Simulation summary

| Crystal | Space group | Case | Method | Remark | Result | observed |
|---|---|---|---|---|---|---|
| Ge3Si2Sn | Imm2, orthorhombic | (010)-oriented surface, 6.1 Å film with H-terminated surfaces | DFT (PBE) | - | IP 4.33 eV | - |
| AlAs5In4 | Cm, monoclinic | - | DFT (r2SCAN) | - | lattice parameter along the a axis 14.11 Å; b 4.256 Å; lattice parameter c 10.42 Å | - |
| HgPd2Pt | C2/m, monoclinic | (010)-oriented surface, 8.7 Å thick film | DFT (PBE) | - | calculated E_gap 0.00 eV | - |
| AsBrZr | P3m1, trigonal | two-dimensional (2D) nanosheet, 2L | optB88-vdW | doubtful | orientationally averaged effective hole mass (harmonic average) 0.968 m₀ | - |
| AlCu | - | thin (110)-oriented layer, ≈8 Å thick, Al → In substitution at the outermost Al sites | DFT (PBE) | - | calculated E_gap 0.00 eV | - |
| CHfN3Ti3 | R3m, rhombohedral | v_Hf (q = 0), 32-atom cell, μi = μi(pure element) | DFT (r2SCAN) | - | E_f 4.68 eV | - |
| AsGaInN | R3m, rhombohedral | - | DFT (PBEsol) | - | lattice parameter along the a axis 3.606 Å; lattice parameter c 19.86 Å | - |
| CoNi3Si8 | Pmmm, orthorhombic | As_Si (next to 4 Ni), 1/16 substitution | DFT (PBEsol) | - | density of states N(E) averaged over approximately EF ± 0.4 eV 0.235 states/eV per atom | - |
| Ba2NbS6Ti | P-3m1, trigonal | (10-10)-oriented surface, 11.5 Å thick film | DFT (PBE) | doubtful: it includes the strain energy of another functional's geometry | surface energy per unit area 0.29 J/m2 | - |
| C3HfNZr3 | R3m, rhombohedral | - | DFT (r2SCAN) | - | density of states N(E) averaged over approximately EF ± 0.4 eV 0.150 states/eV per atom | - |
| CaMoO4 | I4_1/a, tetragonal | (001)-oriented surface, 11.1 Å thick film | DFT (PBE) | - | IP 7.31 eV | - |
| As2Se3 | C2/m, monoclinic | two-dimensional (2D) nanosheet, layer number N = 1 | PBEsol+D3 | - | E_vac − E_CBM 4.30 eV | - |
| GeSiTi2 | C2/m, monoclinic | - | PET-MAD-S 1.6 (machine-learned potential) | - | bulk modulus K 124 GPa | - |
| ClOV | Pmmn, orthorhombic | - | rev-vdW-DF2 | - | density of states N(E) averaged over approximately EF ± 0.4 eV 0.740 states/eV per atom; spin polarization around the Fermi energy 99.81 %; maximum spin magnetic moment on a single atom 1.869 μ_B | ordered moment 1.48 μB (orthorhombic, for V, 4 K) |
| low cristobalite (O2Si) | - | (001)-oriented surface, 12.0 Å thick film | BKS (force field) | - | surface energy per unit area 3.12 J/m2 | O2Si (phase not stated): mean surface energy 0.307 J/m² (silica) |
| rock-salt NSc | Fm-3m, cubic | (001)-oriented surface, 11.2 Å thick film | DFT (LDA) | - | work function Φ 3.85 eV | - |
| AsGa2InP2 | Imm2, orthorhombic | Si_As, 1/5 substitution | MACE-MPA-0 (machine-learned potential) | - | substitution energy E_sub 1.02 eV | - |
| Al3CuNi | P3m1, trigonal | (11-20)-oriented surface, 8.2 Å thick film | DFT (PBE) | - | surface energy per unit area 1.34 J/m2 | - |
| pyrite-type NiAs2 | Pa-3 | - | DFT (PBE) | - | lattice parameter along the a axis 5.796 Å | a = 5.77 Å |
| Al4As8In6PSb | P1, triclinic | - | r2SCAN+D3(BJ) | - | effective mass of electrons 0.07 m₀ | - |
| BN | P-6m2, hexagonal | two-dimensional (2D) nanosheet, 3L | non-SCC DFTB+LJ (tight binding) | - | orientationally averaged effective hole mass (harmonic average) 0.644 m₀ | - |
| CoFeNi | P2/m, monoclinic | (001)-oriented surface, 12.2 Å thick film | vdW-DF | doubtful: it includes the strain energy of another functional's geometry | surface energy per unit area 2.40 J/m2 | - |
| F6Rb2Si | Fm-3m, cubic | (110)-oriented surface, 9.2 Å thick film | DFT (PBE) | - | IP 7.99 eV | - |
| galena (PbS) | Fm-3m | (110) surface, 6.3 Å film | DFT (PBEsol) | - | surface energy per unit area 0.65 J/m2 | - |
| AgPt2Zn | Pmmm, orthorhombic | In_Ag, biaxial ε∥ = +1% on (100) ≡ {100}_tet, doping level 1/8 | DFT (PBEsol) | - | lattice parameter along the a axis 2.810 Å; b 3.705 Å; lattice parameter c 5.815 Å; average distance from the dopant site to its 12 nearest neighbors 2.822 Å; relative variation of the volume per atom 0.514 % | - |
| B2 CuY | - | (110)-oriented surface, 14.8 Å thick film | DFT (PBE) | - | work function Φ 3.25 eV | - |
| GeSi3 | P2/m, monoclinic | (001)-oriented surface, 20.3 Å film with H-terminated surfaces | HSE06@PBE | - | calculated E_gap 1.21 eV | - |
| AsIn | P3m1, trigonal | Mn_In, 1/18 substitution | DFT (PBEsol) | - | lattice parameter along the a axis 4.271 Å; lattice parameter c 7.042 Å; average distance from the dopant site to its 4 nearest neighbors 2.443 Å; relative variation of the volume per atom -1.482 % | - |
| CoNi2Si6 | I4/mmm, tetragonal | (100)-oriented surface, 7.6 Å thick film | DFT (PBE) | - | density of states N(E) averaged over approximately EF ± 0.2 eV 0.266 states/eV per atom | - |
| LiFeN | P63mc | - | DFT (PBEsol) | without LO-TO splitting | maximum zone-center phonon frequency (no LO-TO splitting) 750 cm⁻¹ | - |
| B3As2Sb | P3m1 | (11-20) surface, 7.0 Å film | HSEsol | - | E_vac − E_CBM 4.46 eV | - |
| Te-I | - | (0001)-oriented surface, 4.0 Å thick film | DFT (r2SCAN) | - | surface energy per unit area 0.39 J/m2 | - |